First-principles data

Task: estimate the PBE+D3 result for Cd substituting for Al in AlCu (R-3m) (1 in 16).
Answer: mean density of states in a window of roughly ±0.4 eV centred on EF 0.307 states/eV per atom

Q: What does HSE06 give for Cu substituting for Zn in Mg3ZnO4 (Pm-3m) (1 in 4) (remark: doubtful)?
A: The net spin magnetic moment per cell is 1 μ_B and the highest spin magnetic moment among all atomic sites is 0.673 μ_B.

In experiments on FeAsS (P21/c), the volume is 14.62 Å³/atom (diffraction).
Q: What does PBEsol give for arsenopyrite (iron arsenide sulfide)?
A: The atomic volume is 13.9 Å³ per atom.

Task: estimate the MACE-MPA-0+D3(BJ) (machine-learned potential) result for a neutral S vacancy (site 3 of 4) in HfSnS4 (P3m1) (24-atom cell, from the pure elements).
Answer: formation enthalpy 3.83 eV

As measured, bulk MgSe (zinc blende, F-43m) has a band gap of 4.05 eV (300 K).
Task: estimate the PBE result for the (001) surface of rock-salt MgSe (Fm-3m) (8.2 Å film).
Answer: computed band gap 1.80 eV

Q: What does PBE+rVV10L give for a (010)-oriented surface of ditantalum pentoxide (Cmmm) (slab thickness = 19.7 Å) (remark: doubtful: it includes the strain energy of another functional's geometry)?
A: The surface energy σ is 0.79 J/m^2.

Q: What does PBEsol give for a neutral arsenic-site vacancy (site 1 of 3) in B2NAs (Pm) (pure-element reservoirs, 24-atom supercell)?
A: The formation enthalpy is 2.51 eV.

Task: estimate the r2SCAN result for ordered Si0.5Sn0.5 (R3m).
Answer: mean density of states in a window of roughly ±0.4 eV centred on EF 0.085 states/eV per atom

Task: estimate the PBE result for K4AgAuSb2 (C2/m).
Answer: computed band gap 1.08 eV

Task: estimate the PBEsol result for In2Al5AsSb3P3 (Cm) (remark: doubtful).
Answer: electron effective mass m* 0.44 m_0

Q: What does SevenNet-l3i5 (machine-learned potential) give for Cr substituting for Co in Cu2CoSnS4 (I-42m) (1 in 4)?
A: The substitution energy is -0.27 eV.

Q: What does PBEsol give for a (11-20)-oriented surface of CoAuTl2Al2 (R-3m) (slab thickness = 6.3 Å)?
A: The work function Φ is 4.02 eV.

Task: estimate the PBE result for the (11-20) surface of InAlO3 (R3c) (5.2 Å film).
Answer: electron affinity (EA) 4.87 eV

As measured, MgGeN2 (Pna21) has a band gap of 4.28 eV (film, optical transmittance).
Q: What does HSE03 give for a (100)-oriented surface of orthorhombic magnesium germanium nitride (Pna21) (slab thickness = 8.3 Å)?
A: The computed lowest direct band-gap energy E_dir is 2.329 eV.

Q: What does MACE-MPA-0 (machine-learned potential) give for SnHfGeSiO8 (Imm2)?
A: The atomic volume is 10.7 Å³ per atom.

Q: What does PBEsol give for Sn2Sb2Se2Te3 (Cm)?
A: The formation energy from the elements is -0.20 eV atom⁻¹.

Task: estimate the PBEsol result for a (100)-oriented surface of Al3P2As (I-4m2) (slab thickness = 5.9 Å).
Answer: VBM depth below vacuum 5.52 eV

Q: What does PBEsol give for a (11-20)-oriented surface of MgCdSTe (P3m1) (slab thickness = 6.5 Å)?
A: The VBM depth below vacuum is 5.80 eV.

Q: What does r2SCAN give for aluminum on the germanium site (site 3 of 3) in a sheet of germanium monoarsenide (5.56% Al-doped)?
A: The work function Φ is 5.65 eV.

Q: What does SevenNet-0 (machine-learned potential) give for Rh2CdGe3 (Fmm2)?
A: The bulk elastic modulus is 133 GPa.

Q: What does PBEsol give for NaLi3Al4O8 (C2)?
A: The static relative permittivity is 6.4.

Task: estimate the PBE result for the (001) surface of SrCuO2 (Cmcm) (8.0 Å film).
Answer: surface energy σ 0.68 J/m^2

Experimentally, PtSi (Pnma) has a work function of 5.4 eV (approximate mid-value of reported values).
Q: What does PBEsol give for a (010)-oriented surface of orthorhombic platinum monosilicide (Pnma) (slab thickness = 10.8 Å)?
A: The work function Φ is 4.99 eV.

In the lab, undoped NaI (rock salt, Fm-3m) shows a band gap of 5.9 eV (mostly low-temperature values).
Task: estimate the HSE06 result for tellurium on the iodine site in rock-salt sodium iodide (25% Te-doped).
Answer: computed max. energy gap near EF 3.599 eV, computed highest occupied to lowest unoccupied eigenvalue gap 0.000 eV, net spin magnetic moment per cell 1 μ_B and highest spin magnetic moment among all atomic sites 0.460 μ_B